Simulation summary

Hf3WO8 (space group P-4m2)
functional: r²SCAN
volume: 10.7 Å3/atom

Li4Ag3 (space group I4/mmm)
functional: OFR2
average DOS within approximately ±0.2 eV of the Fermi level: 0.308 states/eV per atom

BaTi2O5 (space group Pnma), +1.5% biaxial strain in the (100) plane
functional: GGA-PBEsol
electron effective mass m*: 1.92 m_e

Sr2ScAuO6 (space group Fm-3m), at 6 GPa
functional: GGA-PBEsol
volume: 12.3 Å3/atom

Mg4Au8Al3Si (space group Pm-3m)
functional: SevenNet-l3i5 (machine-learned potential)
lowest optical phonon frequency at Γ (imaginary shown as negative): -29.80 cm-1

Hf6NO (space group R-3)
functional: PET-OMat-S (machine-learned potential)
remark: without LO-TO splitting
top zone-centre optical mode: 518 cm-1

W2Co2Ni3 (space group Cmmm), spins 120° spiral
functional: GGA-PBEsol
mean distance to the closest neighbouring atom: 2.414 Å

ThSnTe3 (space group P21/m)
functional: HSE
calculated smallest valence-to-conduction band gap at the same k-point: 1.054 eV

CaAu5Si2 (space group Immm)
functional: PET-MAD-S 1.6 (machine-learned potential)
remark: without LO-TO splitting
top zone-centre optical mode: 361 cm-1

C30H16N9 (space group P-1), at 1 GPa
functional: BEEF-vdW
volume: 11.5 Å3/atom
observed: C30H16N9 (P-1) at ambient pressure: volume = 11.43 Å³/atom (100 K, diffraction)

Ga3BN2P2 (space group P3m1)
functional: LAK
volume: 14.0 Å3/atom

LiBSe2 (space group I-42d)
functional: HSE
volume: 17.6 Å3/atom